Simulation summary

Formula  Symmetry  System  Theory  Remark  Result  expt.
SrPdSb  P-6m2  -  TASK  -  average DOS within approximately ±0.2 eV of the Fermi level 0.466 states/eV per atom; mean Fermi speed 6.637 10⁵ m/s  -
Au$_{6}$CuAl$_{2}$  Fmmm, #69  (001) slab, 6.2 Å slab  PBEsol  doubtful  average DOS within approximately ±0.2 eV of the Fermi level 0.355 states/eV per atom  -
BaAu5  P6/mmm  (10-10) surface, 8.0 Å film  r²SCAN+rVV10  -  average DOS within approximately ±0.2 eV of the Fermi level 0.608 states/eV per atom  -
Y3AuAl3Ge2  P-62m  (10-10) surface, 12.1 Å film  r²SCAN  doubtful  average DOS within approximately ±0.2 eV of the Fermi level 0.440 states/eV per atom  -
Hf$_{2}$TiTe$_{6}$  C2/m, #12  -  r²SCAN+D3(BJ)  -  average DOS within approximately ±0.2 eV of the Fermi level 0.266 states/eV per atom  -
TiWCu  -  (100) thin film, ~8 Å thick, indexed on the ordered crystal's axes, outermost Cu replaced by Pt  r²SCAN  -  average DOS within approximately ±0.2 eV of the Fermi level 0.707 states/eV per atom  -
TiRh$_{2}$  Pnma, #62  (100) slab, 10.5 Å slab  r²SCAN+SOC  -  average DOS within approximately ±0.2 eV of the Fermi level 0.718 states/eV per atom  -
ZrTiB$_{4}$  P6/mmm, #191  (11$\bar{2}$0) slab, 9.3 Å slab  PBEsol  -  average DOS within approximately ±0.2 eV of the Fermi level 0.481 states/eV per atom  -
CuAuSn  F$\bar{4}$3m, #216  (110) slab, 10.7 Å slab  HSE06  doubtful  average DOS within approximately ±0.2 eV of the Fermi level 0.331 states/eV per atom  -
Ni$_{3}$AsS  Pmc2$_{1}$, #26  (010) slab, 12.9 Å slab  r²SCAN  -  average DOS within approximately ±0.2 eV of the Fermi level 0.730 states/eV per atom  -
Ru$_{5}$Rh  P$\bar{6}$m2, #187  -  HSE06  -  average DOS within approximately ±0.2 eV of the Fermi level 0.725 states/eV per atom  -
Ti$_{6}$Ru$_{5}$Ir  Immm, #71  (001) slab, 12.9 Å slab  optB88-vdW  -  average DOS within approximately ±0.2 eV of the Fermi level 0.649 states/eV per atom  -
Ba$_{2}$PtSi  R3m, #160  (11$\bar{2}$0) slab, 8.6 Å slab  r²SCAN+SOC  -  average DOS within approximately ±0.2 eV of the Fermi level 1.035 states/eV per atom  -
Hf4GeSi  I422  (100) surface, 9.8 Å film  r²SCAN  -  average DOS within approximately ±0.2 eV of the Fermi level 0.642 states/eV per atom  -
Ag$_{3}$Cu$_{4}$  I4/mmm, #139  -  LDA  -  average DOS within approximately ±0.2 eV of the Fermi level 0.291 states/eV per atom  -
Rh$_{2}$In$_{2}$Sn  P$\bar{3}$m1, #164  (10$\bar{1}$0) slab, 7.7 Å slab  r²SCAN+SOC  -  average DOS within approximately ±0.2 eV of the Fermi level 0.512 states/eV per atom  -
AuAg4In  Cmmm  (010) surface, 12.5 Å film  HSE12  doubtful  average DOS within approximately ±0.2 eV of the Fermi level 0.220 states/eV per atom  -
D019 Fe$_{3}$Ge  P6$_{3}$/mmc, #194  -  WC  -  average DOS within approximately ±0.2 eV of the Fermi level 0.777 states/eV per atom; spin polarisation in the vicinity of the Fermi level -21.48 %; highest spin magnetic moment among all atomic sites 2.005 μB  ordered moment = 2 μB (hexagonal kagome, Mn3Sn type, for Fe)
BaRh2GeP  I4mm  (100) surface, 8.0 Å film  vdW-DF3-opt1  -  average DOS within approximately ±0.2 eV of the Fermi level 0.491 states/eV per atom  -
Ta$_{2}$AlC  R3m, #160  (11$\bar{2}$0) slab, 4.6 Å slab  PBEsol  -  average DOS within approximately ±0.2 eV of the Fermi level 0.629 states/eV per atom  -
Ca$_{3}$Mg$_{2}$Al$_{7}$  C2/m, #12  (100) slab, 9.2 Å slab  HSE06  doubtful  average DOS within approximately ±0.2 eV of the Fermi level 0.362 states/eV per atom  -
Ta3Ru4Al  R-3m  (11-20) surface, 8.7 Å film  r²SCAN  -  average DOS within approximately ±0.2 eV of the Fermi level 0.489 states/eV per atom  -
Rb$_{2}$TaF$_{2}$Br$_{4}$  C2/m, #12  (110) slab, 11.9 Å slab  HSE03+SOC  -  average DOS within approximately ±0.2 eV of the Fermi level 0.526 states/eV per atom  -
Ba$_{2}$NiGe  R3m, #160  (11$\bar{2}$0) slab, 6.4 Å slab  PBEsol  -  average DOS within approximately ±0.2 eV of the Fermi level 1.228 states/eV per atom  -
In$_{2}$Al$_{2}$N$_{3}$P  P3m1, #156  -  TM  -  average DOS within approximately ±0.2 eV of the Fermi level 0.151 states/eV per atom  -
Fe$_{2}$Co$_{2}$Pd  -  (101) thin film, ~11 Å thick, indexed on the ordered crystal's axes, outermost Co replaced by Mn  PBEsol  -  average DOS within approximately ±0.2 eV of the Fermi level 0.785 states/eV per atom; spin polarisation in the vicinity of the Fermi level -45.25 %; highest spin magnetic moment among all atomic sites 3.836 μB  -
MgNi$_{2}$Si$_{2}$  I4/mmm, #139  -  r²SCAN+rVV10  -  average DOS within approximately ±0.2 eV of the Fermi level 0.485 states/eV per atom  -
Ba4Rh2AuZn  P-6m2  (11-20) surface, 11.3 Å film  PBEsol  -  average DOS within approximately ±0.2 eV of the Fermi level 0.665 states/eV per atom  -
LaRhSb$_{2}$  -  (100) thin film, ~13 Å thick, indexed on the ordered crystal's axes, outermost La replaced by Lu  rev-vdW-DF2  -  average DOS within approximately ±0.2 eV of the Fermi level 0.662 states/eV per atom  -
VRuCoGa  P4mm  (110) surface, 8.4 Å film  rev-vdW-DF2  -  average DOS within approximately ±0.2 eV of the Fermi level 0.579 states/eV per atom; highest spin magnetic moment among all atomic sites 0.000 μB  -
Ti$_{2}$WCu$_{4}$Al  P2$_{1}$/m, #11  (010) slab, 8.4 Å slab  r²SCAN+D3(BJ)  -  average DOS within approximately ±0.2 eV of the Fermi level 0.620 states/eV per atom  -
NbMnCoGa  F$\bar{4}$3m, #216  (110) slab, 6.2 Å slab  PBEsol  -  average DOS within approximately ±0.2 eV of the Fermi level 0.837 states/eV per atom; spin polarisation in the vicinity of the Fermi level -24.67 %; highest spin magnetic moment among all atomic sites 2.982 μB  -